Simulation summary

β-AgAlO₂, (001)-plane biaxial strain: +1% by r²SCAN => average volume per atom 12.8 Å³/atom; vs measured: unstrained AgAlO2 (Pna21): volume 12.73 Å³/atom (diffraction)
Zn3Mg2S4Se (space group I-4m2) by PBEsol => formation enthalpy -1.00 eV atom⁻¹
trigonal intermetallic CoNi₈CuSn₂ (space group P3m1, no. 156) by r2SCAN+rVV10 => density of states N(E) averaged over approximately E_F ± 0.4 eV 0.855 states/eV per atom, electron spin polarization in an energy window around E_F -39.88 %, max. atomic spin moment m_s 2.157 μ_B
tetragonal intermetallic La₂RhIn₄Pb₂ (space group I4/mmm, no. 139) by MACE-MPA-0 (machine-learned potential) => formation enthalpy -0.51 eV atom⁻¹
rock-salt ThS by r2SCAN+rVV10 => average volume per atom 23.3 Å³/atom; vs measured: volume 22.80 Å³/atom (diffraction)
C10H8BI2N2 (space group P-1) by r2SCAN+D3(BJ) => lowest Γ-point phonon frequency excluding acoustic modes (imaginary reported as negative) 28.23 cm⁻¹
Hf4NbN4 (space group I4/m) by PBEsol => density of states N(E) averaged over approximately E_F ± 0.2 eV 0.327 states/eV per atom, Hill-averaged shear modulus G_H 150.8 GPa, E_VRH 378.0 GPa, second-order elastic constant C11 489.5 GPa, second-order elastic constant C12 177.8 GPa, second-order elastic constant C13 111.6 GPa
Hf3PtS2Se6 (space group P2/m), +1% uniaxial strain along [010], other dimensions held by PET-OMat-S+D3(BJ) (machine-learned potential) => energy relative to the unstrained structure 0.905 meV per atom, uniaxial stress (+ tensile, − compressive) 1.266 GPa
tetragonal intermetallic Ir₃Co₄Rh (space group P4mm, no. 99), external pressure of 3 GPa by r²SCAN => net magnetization 1.13 μB per atom
monoclinic Mg₆S₄SeTe (space group Cm, no. 8) by LDA => calculated E_g (direct) 1.732 eV
CoAg2Ni6Cu6 (space group Fmm2) by PBEsol => density of states N(E) averaged over approximately E_F ± 0.4 eV 0.995 states/eV per atom, electron spin polarization in an energy window around E_F -51.87 %, max. atomic spin moment m_s 1.677 μ_B
tetragonal Sr₂CoH₅ (strontium cobalt hydride) (space group I4mm, no. 107) by LDA => second-order elastic constant C13 25.49 GPa, second-order elastic constant C33 109.7 GPa, second-order elastic constant C44 29.28 GPa, Poisson's ratio (Hill) 0.239, longitudinal acoustic velocity (polycrystalline average) 4.814 km s⁻¹, transverse elastic wave velocity in the polycrystal 2.818 km s⁻¹
orthorhombic CdSeO₄ (space group Cmcm, no. 63) by r2SCAN+rVV10 => average volume per atom 13.9 Å³/atom
tetragonal intermetallic TiTa₄Fe₅ (space group P4/mmm, no. 123), under biaxial strain of +2.4% in the (001) plane, other dimensions fixed by EAM (force field) => energy relative to the unstrained structure 16.83 meV per atom, average in-plane stress (tensile positive) 7.732 GPa
rhombohedral Ga₅N₂As₃ (space group R3m, no. 160) by PBEsol => average volume per atom 17.9 Å³/atom
V2GeO6 (space group C2/m), spins ferromagnetic by PBEsol => electron spin polarization in an energy window around E_F 91.39 %, max. atomic spin moment m_s 0.778 μ_B